Computed values

rhombohedral SrPbSe$_2$ (No. 166) by DFT-HSE06 => calculated band gap 2.13 eV
HfTiSn2C4 (P3m1) by DFT-HSE06 => calculated band gap 1.79 eV
BeZn5SSe5 (Pm), at 0.5 GPa by DFT-HSE06 => calculated band gap 2.79 eV
hexagonal Zr$_2$NTe (No. 194) by DFT-HSE06 => calculated band gap 0.00 eV
Cu2SiS2Te (Imm2) by HSEsol => calculated band gap 1.53 eV
Y4Hf3ZrAs4 (C2/m) by DFT-HSE06 => calculated band gap 0.00 eV
tetragonal ordered Ge$_{0.5}$Si$_{0.5}$C (No. 115), (001) biaxial strain, ε = +3% by DFT-r2SCAN => calculated band gap 2.03 eV
rhombohedral ordered In$_{0.5}$Ga$_{0.5}$Se (No. 160), fixed InAlSe$_2$ cell by DFT (LDA) => calculated band gap 0.00 eV
triclinic BaK$_2$HfSe$_3$S (No. 1) by DFT-HSE06 => calculated band gap 3.76 eV
tetragonal Cs$_2$SnCl$_2$I$_2$ (No. 139), (100) biaxial strain, ε = +0.8% by DFT-HSE06 => calculated band gap 2.18 eV; vs measured: unstrained Cs2SnCl2I2 (I4/mmm): band gap = 2.62 eV
orthorhombic SnO$_2$ (No. 61) by DFT-r2SCAN => calculated band gap 1.58 eV; vs measured: SnO2 (phase not stated): band gap = 3.6 eV (bulk, approximate)
monoclinic CoTe$_5$ (No. 10) by DFT-HSE06 (remark: doubtful: it relaxed to a cell whose proportions differ from the given one's by over 8%) => calculated band gap 0.00 eV
hexagonal ordered ZnW$_{0.5}$Mo$_{0.5}$N$_2$ (No. 187) by r2SCAN-L => calculated band gap 0.37 eV
NiPSe (Pmn21) by DFT (LDA) => calculated band gap 0.00 eV
trigonal YHf$_2$N$_3$ (No. 164), uniaxially strained by -2% along [0001] by DFT (LDA) => calculated band gap 0.00 eV
tetragonal Cu$_2$PtIn (No. 139), fixed Rh$_2$PtIn cell by DFT-PBEsol => calculated band gap 0.00 eV
tetragonal Mg$_2$ScPb (No. 123) by MVS => calculated band gap 0.00 eV
cubic RhBiSe (No. 198) by HISS => calculated band gap 0.94 eV
CaHOBr (P63mc), on the lattice of SrHOBr by DFT-HSE06 => calculated band gap 5.32 eV
MoRh6Si (P4/mmm) by DFT-HSE06 => calculated band gap 0.00 eV
orthorhombic K$_2$Li$_2$TiTe$_4$ (No. 21) by PBEsol+DMFT => calculated band gap 1.06 eV
rhombohedral SrZnO$_2$ (No. 166), at p = 3 GPa by DFT-HSE06 => calculated band gap 3.93 eV; vs measured: SrZnO2 (Pnma): band gap = 3.95 eV (nanostructure, optical absorption edge)
tetragonal TaPd$_2$In (No. 123) by PBEsol+DMFT => calculated band gap 0.00 eV
tetragonal ordered KNaSe$_{0.5}$Te$_{0.5}$ (No. 99) by DFT-HSE06 => calculated band gap 2.72 eV
tetragonal MgIn$_2$GeN$_4$ (No. 121), fixed MgIn$_2$SnN$_4$ cell by DFT-r2SCAN => calculated band gap 0.83 eV
rock-salt MgSe (Fm-3m) by GLLB-SC => calculated band gap 3.94 eV; vs measured: MgSe (zincblende, F-43m): band gap = 4.0 eV
orthorhombic NbVO$_5$ (No. 40), (001) plane strained biaxially by +3.6%, remaining dimensions unchanged by DD-PBE0 => calculated band gap 4.50 eV
trigonal ordered In$_{0.5}$Al$_{0.5}$N (No. 156), under uniaxial strain of +1.5% in the [0001] direction, other dimensions fixed by DFT-r2SCAN => calculated band gap 0.92 eV; vs measured: In0.5Al0.5N (alloy, wurtzite, P63mc): optical gap = 2.56 eV (film, sputtered on sapphire, degenerate n-type 10^20-10^21 cm-3, Burstein-Moss shifted)
trigonal InAl$_2$N$_3$ (No. 164), under uniaxial strain of +3% in the [1$\bar{1}$00] direction, other dimensions fixed by DFT-PBEsol => calculated band gap 2.18 eV
tetragonal Sr$_4$GeTe$_5$ (No. 139) by GW (G0W0@HSE06) => calculated band gap 1.68 eV
rhombohedral Sr$_2$AsCl (No. 166) by DFT-HSE06 => calculated band gap 2.05 eV
monoclinic CdBr$_3$ (No. 5) by DFT-HSE06 (remark: doubtful: it relaxed to a cell whose proportions differ from the given one's by over 8%) => calculated band gap 3.59 eV